compound & symmetry & system & experimental value & functional & remark & result \\
\hline
BeGeAsP & Cc, monoclinic & (010) surface, slab: large & - & the study of adsorption in HSE06 (starting from r2SCAN's structures) & - & ΔE$_{ads}$(CO) at the HSE06 level -0.66 eV \\
Al$_2$CuSiO$_6$ & P1, triclinic & (11-1) surface & - & r2SCAN+U & may be polar & surface energy 1.42 J m⁻² \\
LaCrO4 & I41/a, #88 & - & - & r2SCAN+U & - & elastic shear modulus 45 GPa; Young's modulus E 120 GPa \\
Sn$_2$Sr$_3$O$_7$ & Cmcm, orthorhombic & - & volume = 14.12 Å³/atom (diffraction) & r2SCAN & - & atomic volume 14.2 Å3/atom \\
CrKO$_3$F & P1, triclinic & - & - & r2SCAN & - & atomic volume 16.0 Å3/atom \\
Nd$_8$As$_7$AtO$_{32}$ & P1, triclinic & - & - & r2SCAN & - & E$_f$ -2.45 eV/atom \\
AlIrFeTi & F-43m, cubic & - & - & r2SCAN & - & magnetic moment 0.00 Bohr magnetons per atom \\
MgBaGeO$_4$ & P6$_3$, hexagonal & - & - & HSE06 & - & computed minimum direct band gap 5.48 eV \\
CsSeH & Pnna & (001) surface & - & G₀W₀@r2SCAN, with the vacuum from r2SCAN & - & G0W0 ionization potential 5.81 eV; electron affinity from one-shot GW 0.57 eV \\
BiAgS$_2$ & P3$_1$21, trigonal & - & - & r2SCAN+rVV10 & - & computed minimum direct band gap 1.42 eV \\
NiAs-type MnAs & - & - & bulk modulus = 28.8 GPa (single crystal, Reuss value from compliances measured by Dörfler and Bärner) & r2SCAN & - & incompressibility 70 GPa \\
TeSe$_4$ & Cc, monoclinic & - & Te0.2Se0.8 (alloy, P3121): band gap = 1.53 eV (film, transmittance and reflectance) & HSE06 & - & computed minimum direct band gap 1.33 eV \\